Calculated properties

According to HSE06 hybrid DFT, trigonal BaSnTeO6 (space group #149) has a volume of 15.9 Å³/atom.
At the r2SCANh level, triclinic ordered Hg0.125Cd0.875SiAs0.5P1.5 (space group #1) shows a volume of 21.8 Å³/atom.
At the r2SCAN meta-GGA level, K5(CN2)3 (space group Im-3m) shows a volume of 18.0 Å³/atom.
At the r2SCAN meta-GGA level, orthorhombic Sc3Sb2S (space group #71) shows a volume of 22.8 Å³/atom.
At the r2SCANh level, monoclinic Sr3PbZr4(AsO4)8 (space group #12) (spin-restricted) shows a volume of 15.0 Å³/atom.
At the r2SCAN+rVV10 level, orthorhombic CdInSbTe (space group #31) shows a volume of 34.6 Å³/atom.
At the r2SCAN meta-GGA level, monoclinic Co15B16Sb (space group #8) shows a volume of 8.0 Å³/atom.
At the r2SCAN meta-GGA level, orthorhombic La3AgSn3 (space group #63) shows a volume of 30.1 Å³/atom.
At the r2SCAN+rVV10 level, In2GeSe (space group I-42d) shows a volume of 29.2 Å³/atom.
According to DFT (PBEsol), EuPd3B (space group Pm-3m) has a volume of 15.8 Å³/atom. As measured, it has a volume of 14.78 Å³/atom (diffraction).
According to r2SCAN meta-GGA, Ti5O8 (space group P1) has a volume of 10.5 Å³/atom.
According to r2SCAN+rVV10, rhombohedral KZrS2 (space group #166) has a volume of 22.2 Å³/atom.
At the r2SCAN meta-GGA level, monoclinic TaSb3O7 (space group #4) shows a volume of 15.9 Å³/atom.
According to r2SCAN meta-GGA, wurtzite ZnS (space group #186) has a volume of 19.6 Å³/atom. As measured, it has a volume of 19.81 Å³/atom (diffraction).
According to r2SCAN meta-GGA, rhombohedral Sc2CS (space group #166) has a volume of 15.3 Å³/atom.
According to r2SCAN meta-GGA, rhombohedral Ce2OsSi (space group #160) has a volume of 20.6 Å³/atom.
According to r2SCAN+rVV10, orthorhombic Sr2TmNbO6 (space group #44) has a volume of 14.1 Å³/atom.
According to HSE06 hybrid DFT, rhombohedral Ba16Hf3Ti12SiO48 (space group #160) (spin-restricted) has a volume of 13.1 Å³/atom.
At the r2SCAN+U level, tetragonal ordered Zr0.125Ti0.875V2O4 (space group #121) shows a volume of 11.2 Å³/atom.
According to DFT (PBEsol), orthorhombic GdDyC4 (space group #65) has a volume of 13.7 Å³/atom.
At the r2SCAN meta-GGA level, Hf2Co3Ni4 (space group C2) shows a volume of 12.7 Å³/atom.
According to HSE06 hybrid DFT, defect chalcopyrite CdAl2S4 has a volume of 22.9 Å³/atom. Experimentally, it has a volume of 22.82 Å³/atom (diffraction).
According to HSEsol, tetragonal Ga2Te5 (space group #87) has a volume of 30.6 Å³/atom.
According to r2SCANh, tetragonal Ca7SnMo8O32 (space group #82) has a volume of 13.0 Å³/atom.